{"formula": "Ge9Si", "sg": "R3m", "xc": "DFT (LDA)", "unit-cell edge length a [Å]": 3.961, "cell length c [Å]": 48.49, "density [g/cc]": 5.155, "average nearest-neighbor distance [Å]": 2.418}
{"formula": "ZrSnS4", "sg": "P2/m", "xc": "vdW-DF", "heat of formation [eV per atom]": -1.11}
{"formula": "Heusler NiCo2Ge", "sg": "Fm-3m", "xc": "MACE-MPA-0 (machine-learned potential)", "remark": "without LO-TO splitting", "highest optical phonon frequency at Γ [cm^-1]": 214}
{"formula": "TiAgAl2", "sg": "Fm-3m", "xc": "PET-OMat-S (machine-learned potential)", "shear modulus (VRH average) [GPa]": 29.83, "modulus of elasticity (Hill average) [GPa]": 81.25, "second-order elastic constant C11 [GPa]": 119.5, "second-order elastic constant C12 [GPa]": 87.30, "second-order elastic constant C44 [GPa]": 45.00, "Hill-averaged Poisson ratio": 0.362}
{"formula": "rhombohedral KO3I", "xc": "DFT-PBEsol", "atomic volume [A^3/atom]": 17.0, "lab value": "KO3I (P1): volume 17.76 Å³/atom (diffraction)"}
{"formula": "tellurium dibromide", "sg": "P42/mnm", "case": "at 4 GPa", "xc": "r2SCAN+D4", "atomic volume [A^3/atom]": 33.8}
{"formula": "PtNiAl2", "sg": "P21", "case": "+1.6% biaxial strain in the (010) plane", "xc": "SCAN", "remark": "doubtful", "density of states N(E) averaged over approximately EF ± 0.2 eV [states/eV per atom]": 0.197}
{"formula": "CuPt-ordered InGaP2", "xc": "MACE-MPA-0 (machine-learned potential)", "K0 [GPa]": 70}
{"formula": "CaPbTi2O6", "sg": "P4mm", "case": "+0.75% uniaxial strain along [110]", "xc": "DFT-PBEsol", "calculated Eg (direct) [eV]": 2.275}
{"formula": "WReSSe3", "sg": "P3m1", "case": "at 4 GPa", "xc": "DFT-PBEsol", "net magnetization [μB per atom]": 0.00}
{"formula": "Sn3PtS7Se", "sg": "R3m", "case": "+0.5% uniaxial strain along [0001]", "xc": "DFT-PBEsol", "atomic volume [A^3/atom]": 23.1}
{"formula": "GaBP2", "sg": "P-6m2", "xc": "DFT-HSE06", "calculated Eg (direct) [eV]": 1.594}
{"formula": "polar orthorhombic zirconium dioxide", "xc": "CHGNet 0.3.0 (machine-learned potential)", "atomic volume [A^3/atom]": 11.8, "lab value": "volume 11.28 Å³/atom (diffraction)"}
{"formula": "GaSbTe3", "sg": "R3m", "xc": "PBE+D3(BJ)", "heat of formation [eV per atom]": -0.14}
{"formula": "ZrCrCSi", "sg": "R3m", "case": "at 6 GPa", "xc": "DFT-PBE", "average Fermi velocity [10⁵ m/s]": 2.199}
{"formula": "Cr6Cu2CN", "sg": "Fm-3m", "case": "+2.4% biaxial strain in the (111) plane", "xc": "DFT-PBEsol", "atomic volume [A^3/atom]": 10.8}
{"formula": "YScGaN3", "sg": "P3m1", "case": "+1.5% biaxial strain in the (0001) plane", "xc": "PBEsol0", "calculated band gap Eg [eV]": 2.57}
{"formula": "BaPbO2S", "sg": "P4/mmm", "case": "at 3 GPa", "xc": "revTPSS", "remark": "doubtful", "density of states N(E) averaged over approximately EF ± 0.2 eV [states/eV per atom]": 0.225}
{"formula": "CdZnS2", "sg": "P3m1", "xc": "PBE+D4", "remark": "without LO-TO splitting", "highest optical phonon frequency at Γ [cm^-1]": 325}
{"formula": "Ga3AlO6", "sg": "Cm", "case": "+2% uniaxial strain along [010], other dimensions held", "xc": "HSE06@PBE", "calculated Eg (direct) [eV]": 4.416, "lab value": "Al0.5Ga1.5O3 (alloy, monoclinic beta, C2/m): band gap 5.15 eV (film, XPS energy loss onset)"}
{"formula": "MgZnRh4O8", "sg": "F-43m", "xc": "PBE+U", "calculated Eg (direct) [eV]": 0.900}
{"formula": "Cs2Sn2Cl3I3", "sg": "P-4m2", "xc": "HSE06@PBE", "calculated Eg (direct) [eV]": 1.296}
{"formula": "InBNSb", "sg": "P3m1", "case": "-1.2% biaxial strain in the (0001) plane", "xc": "DFT-r2SCAN", "minimum optical phonon frequency ω_min at the Γ point (imaginary modes negative) [cm^-1]": 69.22}
{"formula": "Pt4S3Se5", "sg": "P3m1", "case": "+1.2% biaxial strain in the (0001) plane", "xc": "r2SCAN+D3(BJ)", "lattice strain Δd/d0 of the (0001) planes [%]": -2.730}